Task: estimate the LDA (VWN) result for a sheet of ZrNCl (R-3m) (2 layers).
Answer: computed band gap 1.78 eV
Experimentally, bulk ZrNCl (R-3m) has a band gap of 3.0 eV.

Q: What does PBEsol+D3(BJ) give for a (110) slab of Li₂ClF (#123) (film 11.9 angstroms in thickness) (remark: doubtful: the cells may differ in a second way, such as a distortion that only some of them made, so their differences needn't come from the stated change)?
A: The computed band gap is 6.86 eV.

Q: What does HSE06@PBE give for ordered InAl₀.₅Ga₀.₅S₃ (#146)?
A: The computed band gap is 1.89 eV.

Q: What does rVV10 give for NaYSe₂ (#166)?
A: The computed band gap is 1.79 eV.